Simulation summary

compound  symmetry  system  functional  remark  result  measured
TiNiPt2AlGa  Pmm2  Pmm2 order with 0% unlike pairs  MACE-MPA-0 (machine-learned potential)  -  formation energy per atom -0.68 eV/atom  -
YPdGa  #189  under biaxial strain of -1.6% in the (0001) plane  DFT (PBEsol)  -  V/N 18.8 Å³/atom  -
Sc2NbB6  #191  -  r2SCAN meta-GGA  -  V/N 9.6 Å³/atom  -
PtSSe  #166  R-3m site ordering, fraction of unlike pairs = 38%  HSE06+D3(BJ)  doubtful: it includes the strain energy of another functional's geometry  formation energy per atom -0.45 eV/atom  -
Mn3Ge  Pm-3m  +3% uniaxial strain along [001]  PET-OMat-S (machine-learned potential)  -  strain energy per atom 3.407 meV atom⁻¹; uniaxial stress (+ tensile, − compressive) 3.124 GPa  -
CsCuAs  #12  under biaxial strain of -0.5% in the (100) plane  r2SCAN+D3(BJ)  doubtful: the k-mesh, or the interpolation on it, may be too coarse  strain energy per atom 0.369 meV atom⁻¹; mean in-plane stress (negative in compression) -0.291 GPa  -
tetragonal MoO2  -  under biaxial strain of -1.5% in the (110) plane  r2SCAN meta-GGA  -  lattice constant a 4.617 Å; lattice constant c 3.141 Å; volumetric mass density 6.347 g/cm3; mean nearest-neighbour distance 1.985 Å; minimum first-shell distance around Mo 1.964 Å; longest Mo–neighbour distance in the first coordination sphere 2.036 Å  unstrained MoO2 (P42/mnm): a = 4.847, c = 2.814 Å (diffraction); unstrained MoO2 (monoclinic, P21/c): density 6.34 g/cm³
Ba2CdSe3  #62  -  DFT (PBEsol)  -  formation energy per atom -1.60 eV/atom  -
Au2Cu  Fmmm  I4/mmm order  PET-MAD-S 1.6 (machine-learned potential)  -  V/N 15.8 Å³/atom  -
Cl  #64  +0.75% uniaxial deformation along [100]  rev-vdW-DF2  -  V/N 25.7 Å³/atom  unstrained Cl (Cmce): volume 28.86 Å³/atom (113 K, diffraction)
C14H12O8S4  #2  under biaxial strain of +2% in the (001) plane  TPSSh  -  theoretical E_gap 1.70 eV  -
W3S2Se2Te2  P3m1  at 0.5 GPa  TASK  -  hole effective mass mh* harmonically averaged over directions 1.019 m0  -
ordered Sn0.5Ge0.5Se  #166  -  OFR2  -  theoretical E_gap 0.00 eV  -
Mg2NbN3  #15  -  revM06  -  V/N 12.1 Å³/atom  -
Mn2Ni5Si  Pbam  -  vdW-DF2  doubtful: it includes the strain energy of another functional's geometry  formation energy per atom -0.11 eV/atom  -
ordered Mg0.2Cd0.4Hg0.4Te  #8  -  r2SCAN meta-GGA  -  V/N 35.1 Å³/atom  -
Pd7Sn3  #12  (001) in-plane biaxial strain of +3%, no out-of-plane cell relaxation  HSE03  -  density of states N(E) averaged over approximately EF ± 0.2 eV 0.368 states/eV per atom; strain energy per atom 27.50 meV atom⁻¹; mean in-plane stress (negative in compression) 8.059 GPa  -
HfSnSe2Te2  #156  under 6 GPa  r2SCAN+D3(BJ)  -  relative volume variation -12.66 %  -
Ni3Ga  #225  -  MACE-MPA-0 (machine-learned potential)  -  V/N 11.5 Å³/atom  -
In4NSb3  #23  under 4 GPa  PET-OMat-S (machine-learned potential)  -  V/N 23.4 Å³/atom  -
rhombohedral Ba2BiTaO6  -  -  HSE12  doubtful: the cell's symmetry or starting geometry may have kept it from a lower structure  theoretical smallest valence-to-conduction band gap at the same k-point 3.966 eV  Ba2BiTaO6 (R-3): band gap 3.2 eV (film, 40 nm, optical absorption)
V2PdCu  #123  [001], [110] shear strain component = +1.5%  HSE06 hybrid DFT  -  theoretical E_gap 0.00 eV  -
stannite Cu2CdSiTe4  I-42m  +2.4% biaxial strain in the (110) plane  DFT-LDA  doubtful: the gap is so narrow that the bands may be crossed or inverted  theoretical smallest valence-to-conduction band gap at the same k-point 0.074 eV  -
Ag4ScGaB2S8  #5  -  r2SCAN meta-GGA  -  theoretical E_gap 2.00 eV  -
Hf7AlC2N2  #25  under biaxial strain of -1.5% in the (001) plane  DFT (PBEsol)  -  V/N 14.7 Å³/atom  -
BaZrO3  #140  [100], [001] shear strain component = +4.5%  DFT (PBEsol)  -  median optical transition energy 8.111 eV; strain energy per atom 7.140 meV atom⁻¹; τ_shear 3.658 GPa  -
Sr3NbFe2O9  P-3m1  -  PBEsol+SOC  -  density of states N(E) averaged over approximately EF ± 0.4 eV 0.248 states/eV per atom; largest local spin magnetic moment μ_spin 2.781 μ_B; maximum absolute site-resolved orbital moment m_orb 0.035 μ_B  -
YGaCl6  Fm-3m  -  AM05  -  Poisson's ratio (Hill) 0.289; longitudinal wave speed cL in a polycrystal 5.314 km/s; polycrystalline transverse sound velocity 2.894 km/s; elastic-constant Debye temperature TD 305.6 K  -
ordered Ge1.5Si1.5C2  #44  [010], [100] shear strain component = +0.75%  r2SCAN+D3(BJ)  -  density of states N(E) averaged over approximately EF ± 0.2 eV 0.115 states/eV per atom  -
Na3CrCl6  P-31c  -  PET-OMat-S (machine-learned potential)  -  formation energy per atom -1.72 eV/atom  formation enthalpy -415.7 kcal/mol
C7H8O2Te  #2  -  HSE06+D3  -  V/N 11.0 Å³/atom  -
Ba2NiOsO6  Fm-3m  -  DFT (PBEsol)  doubtful  density of states N(E) averaged over approximately EF ± 0.2 eV 0.592 states/eV per atom; largest local spin magnetic moment μ_spin 1.575 μ_B  ordered moment 2.13 μB (for Ni, 5 K, neutron powder diffraction in 45 kOe)